Benchmark for orthorhombic K2SO4

### Highest zone-center phonon (calculated without LO-TO splitting)
| source | value | notes |
|---|---|---|
| DFT-PBEsol | 1141 cm⁻¹ | calculated |
| r²SCAN+rVV10 | 1169 cm⁻¹ | calculated |
| HSE06+D3 | 1205 cm⁻¹ | calculated |
| rev-vdW-DF2 | 1116 cm⁻¹ | calculated |
| optB86b-vdW | 1117 cm⁻¹ | calculated |
| optB88-vdW | 1106 cm⁻¹ | calculated |
| LAK | 1168 cm⁻¹ | calculated |
| BEEF-vdW | 1115 cm⁻¹ | calculated |
| PET-MAD, harmonic, on a structure that the potential relaxed and DFT didn't | 1143 cm⁻¹ | calculated |
| r²SCANh | 1186 cm⁻¹ | calculated |
| DFT-PBE | 1116 cm⁻¹ | calculated |
| revPBE+D3 | 1118 cm⁻¹ | calculated |
| DFT (LDA) | 1169 cm⁻¹ | calculated |
| PBE0 | 1194 cm⁻¹ | calculated |
| lab | 1146 cm⁻¹ | powder, Raman |

### Static dielectric constant
| source | value | notes |
|---|---|---|
| DFT (r2SCAN) | 6.2 | calculated |
| lab | 5.9 | 293 K |
| lab | 6.4 | 295 K, dielectric measurement at 2 MHz |
| lab | 6.09 | single crystal, along optical axis of least refractive index |
| lab | 5.68 | single crystal, along optical axis of middle refractive index |

### Young's modulus
| source | value | notes |
|---|---|---|
| r²SCAN+rVV10 | 54.4 GPa | calculated |
| optB86b-vdW | 49.2 GPa | calculated |
| r²SCAN0 | 47.8 GPa | calculated |
| MS2 | 42.1 GPa | calculated |
| DFT-PBE | 32.7 GPa | calculated |
| DFT (LDA) | 53.6 GPa | calculated |
| DFT-PBEsol | 39.4 GPa | calculated |
| vdW-DF3-opt2 | 49.8 GPa | calculated |
| hybrid DFT (HSE06) | 36.1 GPa | calculated |
| PBE0 | 36.2 GPa | calculated |
| vdW-DF-cx | 43.6 GPa | calculated |
| DFT (r2SCAN) | 47.1 GPa | calculated |
| B3LYP | 32.2 GPa | calculated |
| BEEF-vdW | 38.8 GPa | calculated |
| lab | 44.1 GPa | - |

### Shear modulus
| source | value | notes |
|---|---|---|
| revPBE | 9.34 GPa | calculated |
| PBE0 | 14 GPa | calculated |
| DFT-PBEsol | 15 GPa | calculated |
| hybrid DFT (HSE06) | 14 GPa | calculated |
| DFT (LDA) | 20.8 GPa | calculated |
| HSEsol | 16.1 GPa | calculated |
| r²SCAN+rVV10 | 21.5 GPa | calculated |
| r²SCAN+D4 | 19.9 GPa | calculated |
| vdW-DF3-opt2 | 19.6 GPa | calculated |
| AM05 | 12.1 GPa | calculated |
| revTPSS | 13.5 GPa | calculated |
| DFT-PBE | 12.6 GPa | calculated |
| LAK | 22.6 GPa | calculated |
| DFT (r2SCAN) | 18.6 GPa | calculated |
| lab | 17.4 GPa | - |

### Density
| source | value | notes |
|---|---|---|
| hybrid DFT (HSE06) | 2.6 g/cm³ | calculated |
| r²SCAN+rVV10 | 2.77 g/cm³ | calculated |
| DFT (r2SCAN) | 2.69 g/cm³ | calculated |
| DFT-PBEsol | 2.69 g/cm³ | calculated |
| lab | 2.6673 g/cm³ | - |
| lab | 2662 kg/m³, or 2.662 g/cm³ | orthorhombic, 298 K |
| lab | 2660 kg/m³, or 2.66 g/cm³ | 323 to 373 K |
| lab | 2668 kg/m³, or 2.668 g/cm³ | arcanite (β), X-ray |

### Poisson's ratio
| source | value | notes |
|---|---|---|
| MS2 | 0.283 | calculated |
| DFT-PBE | 0.293 | calculated |
| PBE0 | 0.29 | calculated |
| rVV10 | 0.279 | calculated |
| PBE+D3 | 0.277 | calculated |
| optB86b-vdW | 0.264 | calculated |
| HSEsol | 0.286 | calculated |
| HSE06+D3 | 0.272 | calculated |
| DFT-PBEsol | 0.285 | calculated |
| DFT (r2SCAN) | 0.27 | calculated |
| DFT (LDA) | 0.287 | calculated |
| hybrid DFT (HSE06) | 0.291 | calculated |
| B3LYP | 0.298 | calculated |
| vdW-DF3-opt2 | 0.268 | calculated |
| lab | 0.27 | - |